First-principles data

ordered GaAs₀.₇₅Sb₀.₂₅ (space group Cm), under biaxial strain of +0.5% in the (001) plane
functional: PBEsol
calculated E_gap: 0.00 eV
expt.: GaAs0.75Sb0.25 (alloy, F-43m): band gap 1.08 eV (film, 300 K, photoemission)

Al2 As1 Ga1 Sb2 (space group Pm), shear strain of +1.5% between the [010] and [100] directions
functional: HSE06@PBE
calculated E_gap: 1.02 eV

Cd4As2S (space group P3m1)
functional: PBE
calculated E_gap: 0.00 eV

As1 Au3 S3 (space group R3c), lattice parameters set to Ag₃AsS₃ values
functional: PBE0
calculated E_gap: 2.75 eV

ordered Ba₀.₅Sr₀.₅Zr₀.₅Ti₀.₅O₃ (space group Pmmm), at 8 GPa
functional: TPSS
calculated E_gap: 2.43 eV

Br1 Hf1 N1 (space group R3̄m), lattice parameters set to HfNCl values
functional: HSE06
calculated E_gap: 2.65 eV

W3MoO12 (space group P4/mmm), +2.25% shear strain between [100] and [001]
functional: r2SCAN
calculated E_gap: 0.51 eV

B6O (space group R-3m)
functional: RPBE
calculated E_gap: 1.98 eV

Ge1 Pb1 (space group P6₃/mmc), at 4.5 GPa
functional: PBEsol+SOC
calculated E_gap: 0.00 eV

ordered In₀.₇₅Al₀.₂₅N (space group C2/m), uniaxially strained by -1% along [010]
functional: HSE06@PBE
calculated E_gap: 1.31 eV

GeBi4Te7 (space group P-3m1), +3% biaxial strain in the (0001) plane, other dimensions held
functional: HSE03
calculated E_gap: 0.62 eV
expt.: unstrained GeBi4Te7 (P-3m1): band gap 0.21 eV (powder, temperature dependence of resistivity in the intrinsic region)

Sb2O3 (space group Pccn)
functional: PBEsol
remark: doubtful
calculated E_gap: 1.95 eV
expt.: optical gap 3.32 eV (taking the transition as direct, at an unstated temperature, by diffuse reflectance, on a powder)

B6 N5 P1 (space group R32), at 2 GPa
functional: HSE06@PBE
calculated E_gap: 2.53 eV

TaNbC2 (space group R-3m), at 5 GPa
functional: LDA
calculated E_gap: 0.00 eV

SI (space group Aea2)
functional: HSE06@PBE
calculated E_gap: 1.98 eV

Ga1 N3 Sc1 Y1 (space group P3m1)
functional: HSE03
calculated E_gap: 1.61 eV

Sr2TiGeO6 (space group Fm-3m), on the lattice of Sr2ZrGeO6
functional: PBEsol
calculated E_gap: 2.39 eV

N3 Nb1 Ta1 Zr1 (space group C2/c), uniaxially strained by +1% along [001]
functional: r2SCAN
calculated E_gap: 0.00 eV

Al1 Bi2 O6 Ru1 (space group P4/mmm), at 8 GPa
functional: PBE+U
calculated E_gap: 0.00 eV

ordered W₀.₂₅Mo₀.₇₅S₀.₅Se₁.₅ (space group Cm), under biaxial strain of -4.5% in the (100) plane
functional: r2SCAN+D3(BJ)
calculated E_gap: 1.11 eV

Hf2 O6 Sn1 Sr1 (space group Amm2)
functional: PBE0@PBE
calculated E_gap: 5.22 eV

RuAsN (space group Pmn21)
functional: PBEsol
calculated E_gap: 0.00 eV

As1 Ga1 In2 Sb2 (space group P3m1)
functional: RPBE
calculated E_gap: 0.00 eV

Cd1 Te1, uniaxially strained by +1% along [001]
functional: GW (G0W0 from PBE)
calculated E_gap: 1.24 eV
expt.: unstrained Cd1 Te1 (F-43m): band gap 1.5 eV (bulk)

ordered Ba₀.₅Sr₀.₅TiO₃ (space group Pmm2), at 9 GPa
functional: MS2
calculated E_gap: 2.32 eV
expt.: Ba0.5Sr0.5TiO3 (alloy, Pm-3m): optical gap 3.2 eV (film, spin-coated at 8000 rpm on Si, annealed at 850 C, Tauc plot from reflectance)

Al2 In1 O6 Sc1 (space group R3), under biaxial strain of +2% in the (112̄0) plane
functional: HSE06
remark: doubtful: the step to a band edge, which was taken from another method's bands, may not hold here
calculated E_gap: 5.14 eV

Co1 Rh1 (space group P3m1)
functional: rSCAN
calculated E_gap: 0.00 eV

TiO2 (space group Pca21), at 6 GPa
functional: HSE06
calculated E_gap: 4.28 eV
expt.: TiO2 (TiO2(B)): band gap 3.0 eV (n-type)

Ge1 Hf1 O8 Si2 (space group Immm)
functional: AM05
calculated E_gap: 2.52 eV

Al2 Ge2 Te5 (space group P3̄m1), ε_biax = +2.4% in the (0001) plane, all other strains zero
functional: LDA
calculated E_gap: 0.00 eV

ordered BiScSe₁.₅Te₁.₅ (space group Cm)
functional: HSE06
calculated E_gap: 0.78 eV

ordered Sn₀.₅Si₀.₅O₂ (space group C2/c)
functional: PBEsol
calculated E_gap: 2.59 eV